orthorhombic CuS by r2SCAN+rVV10 => mean atomic volume 16.5 Å³ per atom; vs measured: volume 16.71 Å³/atom (8 K, diffraction)
Sr4HfTi3O12 (space group I4mm) by hybrid DFT (HSE06) => mean atomic volume 12.4 Å³ per atom